With r2SCAN, we obtain for intermetallic ScTiRu4Al4 [No. 65] an E_f of -0.76 eV per atom.
With r2SCAN, we obtain for magnesium iridium germanide (Mg2IrGe) [No. 194] an E_f of -0.53 eV per atom.
With r2SCAN, we obtain for La4IrCu2Si3HI [No. 160] an E_f of -0.87 eV per atom.
Calculations on copper hafnium sulfide (Cu4Hf7S16) [No. 166] with r2SCAN yield an E_f of -1.46 eV per atom.
With r2SCAN, we obtain for sodium gold chloride (NaAuCl4) [No. 36] an E_f of -1.00 eV per atom.
Calculations on BeGaSiN3 [No. 33] with HSE06 yield an E_f of -1.03 eV per atom.
In experiments on La3Se4 (I-43d), the formation enthalpy is -1340 kJ/mol (298 K). With r2SCAN, we obtain for Th3P4-type La3Se4 an E_f of -2.30 eV per atom.
Calculations on NbV2O6 [Pmn21] with r2SCAN yield an E_f of -2.75 eV per atom.
Calculations on cesium titanium oxide (CsTi3O6) [No. 8] with r2SCAN yield an E_f of -3.09 eV per atom.
With r2SCAN, we obtain for LaFe2Al3 [P6/mmm] an E_f of -0.27 eV per atom.
Calculations on rubidium tin antimonide (RbSnSb) [No. 186] with r2SCAN+rVV10 yield an E_f of -0.43 eV per atom.
With r2SCAN, we obtain for V15TlS2 [I4/mmm] an E_f of -0.23 eV per atom.
Calculations on Ba3P2Te6 [No. 167] with r2SCAN yield an E_f of -1.04 eV per atom.
Calculations on Na8HfGe4Se12 [No. 3] with r2SCAN yield an E_f of -1.01 eV per atom.
With r2SCAN, we obtain for HfTaSi [I4/mmm] an E_f of -0.70 eV per atom.
With r2SCAN, we obtain for intermetallic Fe3NiAl4 [No. 123] an E_f of -0.34 eV per atom.
Calculations on palladium tin sulfide (PdSnS) [No. 29] with r2SCAN+rVV10 yield an E_f of -0.57 eV per atom.
Calculations on Ba3Fe2O6 [I4/mmm] with r2SCAN+U yield an E_f of -2.46 eV per atom.
Calculations on SnSi23O48 [No. 65] with r2SCAN0 yield an E_f of -2.89 eV per atom.
With r2SCAN, we obtain for NaBa3SiS3 [No. 217] an E_f of -1.79 eV per atom.
Calculations on Ga3AsS3 [No. 7] with r2SCAN+rVV10 yield an E_f of -0.70 eV per atom.
With r2SCAN, we obtain for EuHf17(CN2)9N17F [No. 156] an E_f of -1.31 eV per atom.
Calculations on titanium borate [No. 15] with r2SCAN+U yield an E_f of -2.96 eV per atom.
Calculations on intermetallic CsCo3In4 [No. 166] with r2SCAN+rVV10 yield an E_f of -0.03 eV per atom.